Computed values

Crystal & Symmetry & Case & Functional & Result & experimental value \\
\hline
CaK$_2$GeCl$_6$ & Fm$\bar{3}$m & - & r²SCAN+rVV10 & magnetic moment 0.00 μB per atom & - \\
GaCaSrSbO$_6$ & R3 & - & r²SCAN, averaged at 300 K & mean hole effective mass m$_h$* 1.85 m0 & - \\
V$_3$Te$_4$ & C2/m & no spin & r²SCAN+rVV10 & volume 21.3 Å^3/atom & V3Te4 (C2/m): volume = 22.29 Å³/atom (diffraction) \\
PtMg$_2$ & P4/nmm & - & DFT (r2SCAN) & ρ 7.33 g/cc; energy above the convex hull of competing phases 99 meV per atom; energy of cohesion 3.67 eV per atom; density of states at the Fermi level 0.34 per eV per atom & - \\
Ti$_2$Sb & I4/mmm & - & r²SCAN, from the Fermi surface & direction-averaged plasma frequency 2.07 eV & - \\
SnMgBaSe$_4$ & I$\bar{4}$ & - & hybrid DFT (HSE06) & calculated E$_{gap}$ 2.73 eV & - \\
AlBe$_3$Pd$_2$Ni$_2$ & P4/mmm & - & DFT (r2SCAN) & formation energy per atom -0.55 eV per atom & - \\
CuS & P$\bar{6}$m2 & - & DFT (r2SCAN) & volume 16.8 Å^3/atom & CuS (P63/mmc): volume = 16.96 Å³/atom (295 K, diffraction) \\